| Formula | Space group | System | lab value | Functional | Remark | Result |
|---|---|---|---|---|---|---|
| trigonal CaSnF6 | P312, trigonal | - | - | r2SCAN+D3(BJ) | - | V/N 15.0 A^3/atom |
| cubic B4AsP3 | P-43m, cubic | - | - | PBEsol | - | average electron effective mass 0.37 m₀ |
| AgZn2AlS4 | I-42m | - | - | vdW-DF-cx | - | calculated E_gap 2.03 eV |
| tetragonal CsKNa2S2 | P4mm, tetragonal | - | - | PBEsol | - | total (electronic + ionic) dielectric constant 10.3 |
| orthorhombic TiV2C | Cmcm, orthorhombic | - | - | SevenNet-l3i5 (machine-learned potential) | doubtful: it relaxed to a cell whose proportions differ from the given one's by over 8% | V/N 11.4 A^3/atom |
| tetragonal MgLi2TiSe4 | I-4, tetragonal | - | - | HSE06 | - | calculated E_gap 2.94 eV |
| rutile-type SiO2 | - | -3% uniaxial deformation along [100] | unstrained SiO2 (P42/mnm): optical gap = 8.75 eV (single crystal, 290 K, optical absorption threshold) | B1WC | - | calculated smallest direct gap 7.535 eV |
| rhombohedral SrPtAuIn | R3m, rhombohedral | - | - | r2SCAN+SOC | - | average DOS within approximately ±0.2 eV of the Fermi level 0.419 states/eV per atom; mean Fermi speed 7.278 10⁵ m/s |
| cubic LiZrIrGe | F-43m, cubic | - | - | vdW-DF-cx | - | V/N 15.3 A^3/atom |
| rhombohedral SbGaS3 | R3c, rhombohedral | - | - | LDA | - | average electron effective mass 1.11 m₀ |
| tetragonal MgHgSi2P4 | I-4, tetragonal | - | - | r2SCAN | - | ΔH_f -0.33 eV per atom |
| orthorhombic TaS2F | Imma, orthorhombic | - | - | r2SCAN | - | crystallographic density D_x 4.736 g/cm3; average nearest-neighbor distance 2.234 Å; a 6.294 Å; lattice parameter b 9.505 Å; c lattice constant 6.190 Å; average distance from the S site to its 2 nearest neighbors 2.325 Å |
| L12 TiPd3 | - | +2% equibiaxial strain in (001) | - | PBEsol | - | average DOS within approximately ±0.2 eV of the Fermi level 0.567 states/eV per atom; mean Fermi speed 2.038 10⁵ m/s; energy relative to the unstrained structure 9.508 meV/atom; mean biaxial stress (tension positive) 5.118 GPa |
| orthorhombic LaAuO3 | Ama2, orthorhombic | - | - | revPBE0 | - | calculated smallest direct gap 4.314 eV; modulus of rigidity (Hill average) 50.57 GPa; E_Hill 131.6 GPa; Poisson's ratio (Voigt–Reuss–Hill average) 0.301; longitudinal wave speed c_L in a polycrystal 4.622 km s⁻¹; polycrystalline transverse sound velocity 2.467 km s⁻¹ |
| rhombohedral In2Ga3Sb3As2 | R3m, rhombohedral | - | - | PBEsol | without LO-TO splitting | ω_max(Γ) 242 cm-1 |
| orthorhombic LiAlO2 | Pna21, orthorhombic | - | LiAlO2 (P41212): volume = 10.52 Å³/atom (diffraction) | HSE06 | - | V/N 10.1 A^3/atom |